DFT results

Crystal & Symmetry & Case & Functional & Result & observed \\
\hline
Al₄Ni₃Tc₇V₇B₁₄ & Amm2, orthorhombic & - & DFT (r2SCAN) & volumetric mass density 7.06 g/cm^3; energy above the lowest-energy combination of other phases 19 meV per atom; cohesive energy 6.14 eV per atom; density of states at the Fermi level 0.46 per eV per atom & - \\
Pd₃NiSr₂(0001) slab & R3̄m, rhombohedral & ISPIN = 1 & DFT (r2SCAN) & γ_surf 1.04 J/m2 & - \\
monoclinic thallium gallium selenide & - & - & r2SCAN+rVV10 & rigidity modulus 8 GPa; E-modulus 22 GPa & - \\
SrCa2In2N4 & P21/m & - & hybrid DFT (HSE06) & volumetric mass density 4.94 g/cm^3 & - \\
Fe4N & Cmce & - & DFT (PBEsol) & bulk modulus B_0 188 GPa & Fe4N (Pm-3m): bulk modulus 155 GPa (high-pressure X-ray diffraction at room temperature) \\
Fe₂SrO₅ & C2/m, monoclinic & - & r2SCAN+U & volumetric mass density 4.96 g/cm^3; energy above the lowest-energy combination of other phases 105 meV per atom; density of states at the Fermi level 0.06 per eV per atom & - \\
IrCr₂Se₅ & P2/c, monoclinic & - & r2SCAN+rVV10 & max. atomic moment 2.98 μB; saturation magnetisation μ_0M_s 0.44 T; Fermi-level spin polarization magnitude 16 % & - \\
BNO₄ & P2₁/c, monoclinic & - & r2SCAN+rVV10 & computed band gap 2.08 eV & - \\
ScGaSb2 & Cmcm & - & r2SCAN+rVV10 & net spin moment 0.00 μB per atom & - \\
Cs2AuBi & Cmme & - & DFT (r2SCAN) & net spin moment 0.00 μB per atom & - \\
FeVO4 & Cmcm & - & hybrid DFT (HSE06) & atomic volume 11.9 Å3/atom & volume 11.86 Å³/atom (diffraction) \\
Na₂Se₂O₇ & Pnma, orthorhombic & - & GW (G₀W₀@r2SCAN) & computed band gap 7.48 eV & - \\